Calculated properties

CuY3Zn2 (P4/mmm), (1 0 1) surface plane, thickness t = 13.2 Å / BEEF-vdW / workfunction 3.6 eV
HfPd2Si2 (I4/mmm), (1 0 0) surface plane, thickness t = 5.8 Å / DFT (r2SCAN) / workfunction 4.6 eV
Ag3S3Te (P21/m), (0 0 1) surface plane, thickness t = 8.1 Å / MS-B86bl / workfunction 4.8 eV
Ga2Ti5Zn (I4/mmm), (1 0 0) surface plane, thickness t = 9.9 Å / DFT-PBEsol / workfunction 4.0 eV
Ba3LaO4 (Pmn21), (110) surface, 11.5 Å film / DFT (LDA) / workfunction 2.3 eV
AuSn2Sr (Cmcm), (0 0 1) surface plane, thickness t = 9.3 Å / BLYP / workfunction 3.6 eV
Co3Si (Cmcm), (0 1 0) surface plane, thickness t = 7.3 Å / hybrid DFT (HSE06) (remark: doubtful) / workfunction 4.3 eV
RhTi, thin film exposing the (001) face, about 8 Å thick, with iridium in place of the outermost rhodium / DFT (LDA) / workfunction 4.2 eV
Ta2WMo (P4/mmm), (110) surface, 6.8 Å film / BEEF-vdW / workfunction 4.9 eV
TaIrCo (P63/mmc), (10-10) surface, 7.3 Å film / DFT-PBEsol / workfunction 3.8 eV
C5Zr6 (C2/m), (1 1 0) surface plane, thickness t = 4.7 Å / hybrid DFT (HSE06) / workfunction 2.7 eV
Au4Mg3Y2, thin film exposing the (10-10) face, thickness t ≈ 8 Å (ordered-cell indices), Pd substitution at the outermost Au sites / hybrid DFT (HSE06) / workfunction 3.2 eV
Al2AuCa (Cmcm), (0 0 1) surface plane, thickness t = 10.5 Å / TM / workfunction 4.2 eV
CHfNbSn (P-3m1), (11-20) surface plane, thickness t = 4.9 Å / DFT-PBEsol / workfunction 3.6 eV
MoTaW2, thin film exposing the (010) face, thickness t ≈ 11 Å (ordered-cell indices), Ti substitution at the outermost Mo sites / DFT (LDA) / workfunction 4.9 eV
BaP2Pt2Y (P-3m1), (11-20) surface plane, thickness t = 4.1 Å / v2-sregTM / workfunction 3.4 eV
Rh3Ti2, thin film exposing the (001) face, about 8 Å thick, with iridium in place of the outermost rhodium / r²SCAN+SOC / workfunction 4.7 eV
rock-salt InSe (Fm-3m), (0 0 1) surface plane, thickness t = 8.7 Å / hybrid DFT (HSE06) (remark: doubtful) / workfunction 4.3 eV [lab value: InSe (R3m): work function = 4.5 eV ((001) face, XPS secondary-electron cutoff)]
Au4La (I4/mmm), (0 0 1) surface plane, thickness t = 9.7 Å / optB86b-vdW / workfunction 4.1 eV
Ta2CN (P3m1), (11-20) surface, 4.8 Å film / DFT-PBEsol / workfunction 4.0 eV
LiLaAg2P2 (P-3m1), (10-10) surface, 3.7 Å film / DFT (r2SCAN) (remark: doubtful) / workfunction 3.9 eV
CoIn2 (Fddd), (0 1 0) surface plane, thickness t = 9.4 Å / DFT (r2SCAN) (remark: doubtful) / workfunction 4.0 eV
N6Sc5Zr (C2/m), (0 1 0) surface plane, thickness t = 9.5 Å / DFT-PBEsol / workfunction 2.5 eV
ordered ScTe0.5S0.5 (P63/mmc), (11-20) surface plane, thickness t = 5.7 Å / DFT-PBEsol / workfunction 3.3 eV
CoPTi (Pnma), (0 0 1) surface plane, thickness t = 10.2 Å / DFT (LDA) / workfunction 3.8 eV
Li2CuSn2, (001) film, about 10 Å thick, with Ag for the outermost Li / hybrid DFT (HSE06) / workfunction 4.5 eV
Ir2Rh (P-3m1), (0001) surface plane, thickness t = 6.6 Å / r²SCAN+SOC / workfunction 5.4 eV
Ta4Pt (I4/m), (100) surface, 7.1 Å film / DFT (r2SCAN) / workfunction 3.7 eV
L12 Ni3Ge (Pm-3m), (111) surface, 8.1 Å film / DFT (LDA) (remark: doubtful) / workfunction 5.2 eV
F2NiPt (R-3m), (11-20) surface plane, thickness t = 4.2 Å / hybrid DFT (HSE06) (remark: doubtful) / workfunction 4.3 eV
OV (P4/nmm), (0 0 1) surface plane, thickness t = 4.5 Å / DFT (r2SCAN) / workfunction 3.4 eV
Ga2LaNi2Sc (P-3m1), (11-20) surface plane, thickness t = 8.5 Å / GAM / workfunction 3.5 eV